GeSi₇ [#25], at 2 gigapascals by PBEsol (remark: without LO-TO splitting) -> highest phonon wavenumber at q = 0 (without LO–TO splitting) 512 cm-1
Fe₂CoMn₂ intermetallic [#107] by PBEsol -> magnetization M 1.9 μ_B/atom
ruthenium palladium cobalt germanide (RuPdCo₂Ge₄) [#6] by PET-OMat-S (machine-learned potential) (remark: without LO-TO splitting) -> highest phonon wavenumber at q = 0 (without LO–TO splitting) 286 cm-1
TaV5CN5 [P3m1] by PBEsol -> average volume per atom 9 Å^3/atom
Na₂CoGeO₄ [#31], +1% (100) biaxial strain by PBEsol -> cell length a 6.323 Å, lattice constant b 6.271 Å, unit-cell parameter c 5.407 Å, crystal density 3.741 g cm⁻³, mean nearest-neighbor separation 1.917 Å, distance from germanium to the closest atom in its first coordination shell 1.766 Å
ruthenium platinum nickel silicide (RuPt₂Ni₃Si₆) [#99] by PBEsol -> average volume per atom 13 Å^3/atom
WSSe [#164] by PBE+D3(BJ) -> average volume per atom 19 Å^3/atom
gallium yttrium nitride (GaY₃N₄) [#156] by LDA (remark: doubtful: it relaxed to a cell whose proportions differ from the given one's by over 8%) -> heat of formation -1.5 eV per atom
GeTiO₃ [#99] by PBE -> crystal density 4.236 g cm⁻³, mean nearest-neighbor separation 1.914 Å, cell length a 3.750 Å, unit-cell parameter c 4.698 Å, avg. NN distance at the Ge site (4 neighbors) 2.206 Å
IrNiCu intermetallic [#42] by WC (remark: doubtful) -> magnetization M 0.2 μ_B/atom
Ga2Al2N3As [Cm], +0.75% uniaxial strain along [001] by PET-OMAD-S (machine-learned potential) -> ΔE vs. the undeformed cell 0.443 meV/atom, uniaxial stress σ (positive in tension) 1.391 GPa
HgBa₂Ca₂Cu₃O₈ [#123], -1.5% (100) biaxial strain by CHGNet 0.3.0 (machine-learned potential) -> ΔE vs. the undeformed cell 2.854 meV/atom, average in-plane normal stress (+ tensile, − compressive) -2.117 GPa
2H-carborundum, +1% (0001) biaxial strain by PBE -> lowest optical-branch frequency at the BZ center (negative for an imaginary mode) 257.4 cm-1, mean high-frequency relative permittivity 7.121 [measured: unstrained SiC (P63mc): electronic permittivity = 6.84 (along c, long-wavelength limit of Cauchy fit to measured indices)]
Ba₂RuMnBi₄ intermetallic [#119], +0.5% (001) biaxial strain by PBE (remark: doubtful) -> DOS within ~0.2 eV of E_F 1.118 states/eV per atom, ΔE vs. the undeformed cell 0.245 meV/atom, average in-plane normal stress (+ tensile, − compressive) 0.297 GPa
WSiC₂ [#186], at 5 gigapascals by PBE -> DOS within ~0.2 eV of E_F 0.455 states/eV per atom
magnesium scandium nitride (Mg₃Sc₂N₄) [#15] by PBE -> avg. NN distance at the Sc site (4 neighbors) 2.166 Å
Cu₂PbGeS₄ [#82], +2.4% (001) biaxial strain by r2SCAN -> out-of-plane strain normal to (001) -3.438 %
zirconium vanadium nitride (Zr₄VN₅) [#166] by PET-OMat-S (machine-learned potential) -> lowest optical-branch frequency at the BZ center (negative for an imaginary mode) 103.0 cm-1
ruthenium cobalt nickel germanide (RuCoNiGe₆) [#12] by LAK -> calculated E_g 0.0 eV
orthorhombic nickel monosilicide [#62] by r2SCAN -> DOS within ~0.2 eV of E_F 0.272 states/eV per atom
Zn₂PtGa intermetallic [#216] by r2SCAN -> average volume per atom 14 Å^3/atom
L12 trinickel silicide by LDA -> DOS within ~0.2 eV of E_F 0.529 states/eV per atom, average electron speed at the Fermi level 1.542 10⁵ m/s, VRH shear modulus G 124.8 GPa, Young's modulus (Voigt–Reuss–Hill average) 323.6 GPa, C11 387.5 GPa, C12 203.7 GPa [measured: Young's modulus = 139.3 GPa]
NiCoAl [F-43m], -1.5% biaxial strain in the (001) plane by PBE (remark: doubtful) -> magnetization M 0.4 μ_B/atom
La₂Ag₂ZnSn intermetallic [#7] by optB86b-vdW (remark: doubtful: it includes the strain energy of another functional's geometry) -> heat of formation -0.4 eV per atom
lithium tin tungsten oxide (Li₂SnWO₆) [#83], at 10 gigapascals by PBEsol -> effective mass of electrons 0.46 m_0
Li2SrNb2O7 [I4/mmm], +2% biaxial strain in the (001) plane by PBE -> ΔE vs. the undeformed cell 9.064 meV/atom, average in-plane normal stress (+ tensile, − compressive) 5.805 GPa
In₃Ga₂P₂As₃ [#160], +0.5% (0001) biaxial strain by r2SCAN -> out-of-plane strain normal to (0001) -0.256 %
NaInS2 [R-3m], +1.2% biaxial strain in the (0001) plane by LDA -> average volume per atom 20 Å^3/atom [measured: unstrained NaInS2 (R-3m): volume = 20.76 Å³/atom (diffraction)]
aluminum hafnium carbide (Al₄HfC₄) [#164] by PBE -> average volume per atom 12 Å^3/atom
BCT-zinc(II) oxide by revPBE+D3(BJ) (remark: doubtful) -> mean high-frequency relative permittivity 4.742, direction-averaged n(0) 2.178 [measured: ZnO (wurtzite, P63mc): electronic permittivity = 3.75; ZnO (zincite, P63mc): refractive index = 2.013 (at 589 nm)]
MoNiCuAl [Pmmm], +1% biaxial strain in the (001) plane, other dimensions held by AM05 -> calculated E_g 0.0 eV
strontium aluminum hafnium oxide (SrAl₂HfO₆) [#44] by PBEsol -> average volume per atom 10 Å^3/atom